Simulation summary

Task: estimate the PBEsol result for Rb2AuCuSe2 in C2/m.
Answer: static dielectric constant 8.6

In experiments on TlPbI3 (CaIrO3 type, Cmcm), the static permittivity is 35 (single crystal).
Task: estimate the PBEsol result for TlPbI3 in R-3.
Answer: static dielectric constant 15.1

Measurements on Sc0.4Al0.6N (wurtzite, P63mc) find a static permittivity of 28 (film, along c, resonator static capacitance fitted with FEM).
Q: What does r2SCAN give for ordered Sc0.4Al0.6N in Imm2?
A: The static dielectric constant is 10.3.

Q: What does r2SCAN give for ThNa2Sb2 in P-3m1?
A: The static dielectric constant is 20.7.

Task: estimate the r2SCAN result for GaCsSe2 in C2/c.
Answer: static dielectric constant 8.2

Task: estimate the r2SCAN result for ordered AgHgPSe1.5S2.5 in P1.
Answer: static dielectric constant 13.4

Task: estimate the PBEsol result for Nb2MoO8 in P1 (+0.8% biaxial strain in the (001) plane).
Answer: static dielectric constant 23.0

Q: What does PBEsol give for rock-salt MgSe in Fm-3m (+3.6% uniaxial strain along [001], other dimensions held)?
A: The static dielectric constant is 22.6.

Experimentally, CuAlSe2 (I-42d) has a static permittivity of 8.28 (in the basal plane, polarised infrared reflectivity).
Task: estimate the r²SCAN+D3(BJ)-ATM result for copper aluminum diselenide in P6_3/mmc.
Answer: static dielectric constant 9.8

Task: estimate the PBEsol result for BiLaCs2Te4 in P2/m.
Answer: static dielectric constant 20.9

Task: estimate the PBEsol result for Cs3H2F in Immm ((001) biaxial strain, ε = +0.75%).
Answer: static dielectric constant 10.9

Experiment gives Al2O3 (phase not stated) a static permittivity of 9.7 (ceramic, at 1 MHz).
Task: estimate the r²SCAN+D4 result for Rh2O3(II)-type alumina.
Answer: static dielectric constant 11.4

Q: What does LDA give for ZnAt2 in P-3m1?
A: The static dielectric constant is 19.2.

As measured, AlSbO4 (P42/mnm) has a static permittivity of 6.3 (ceramic, at 4 GHz).
Q: What does r2SCAN give for AlSbO4 in P2/c?
A: The static dielectric constant is 10.7.

Q: What does PBEsol give for ordered ZrPtGe0.5Si0.5 in R3m?
A: The static dielectric constant is 20.4.

Task: estimate the PBEsol result for Cd2Zn2SeTe3 in Pmm2 (remark: doubtful).
Answer: static dielectric constant 11.9